Calculated properties

Formula & Symmetry & Case & Method & Remark & Result & measured \\
\hline
ordered ZrSe1.5Te0.5 & Cm & atomically thin sheet, 2 layers & PBE+D3(BJ) & - & energy of cleavage 0.48 J m⁻² & - \\
InGaAl2Se6 & P1 & neutral gallium interstitial, 30-atom cell, from the pure elements & PET-MAD-S 1.6 (machine-learned potential) & - & formation energy 1.61 eV & - \\
ordered Sn0.1Si0.4Ge0.5 & I-4 & neutral interstitial hydrogen atom, 40-atom cell, from the pure elements & DFT-PBEsol & - & formation energy 1.23 eV & - \\
Si2N2O & Cmc21 & (010) surface, 11.1 Å film & r2SCAN+D4 & - & ionization potential (IP) 6.79 eV & - \\
Mg3P2 & Pn-3m & (111) surface, 7.0 Å film & PBE0@PBE & - & ionization potential (IP) 4.99 eV & - \\
CuInO2 & R3m & (11-20) surface, 3.5 Å film & DFT-PBE & - & theoretical Eg 0.83 eV & - \\
C & R-3m & atomically thin sheet, 3 layers & DFT (LDA) & doubtful & work function φ 4.62 eV & C (graphene, P63/mmc): work function = 4.6 eV (monolayer) \\
CuGaAl & F-43m & neutral copper on the gallium site, 24-atom cell & DFT-PBE & - & density of states within about 0.4 eV of the Fermi energy 0.294 states/eV per atom & - \\
NbP & I41md & (110) surface, 8.2 Å film & DFT (LDA) & - & surface formation energy 2.64 J m⁻² & - \\
monoclinic NaOH & - & - & r2SCAN+D4 & doubtful: it includes the strain energy of another functional's geometry & ΔHf -1.48 eV per atom & NaOH (Cmcm): formation enthalpy = -425.61 kJ/mol (298.15 K) \\
WNbSe2Te2 & P3m1 & tantalum replacing niobium, 1 in 4 & optB88-vdW & doubtful: it includes the strain energy of another functional's geometry & substitutional energy 0.31 eV & - \\
InGaAlAs3 & Imm2 & (010) surface, 8.2 Å film & PBE+D3 & - & E_vac − E_CBM 4.00 eV & - \\